Benchmark for C3H7N5O6 (P-1)

Volume
- expt.: 9.56 Å³/atom (150 K, diffraction)
- calculated, r²SCAN+rVV10: 8.96 Å³/atom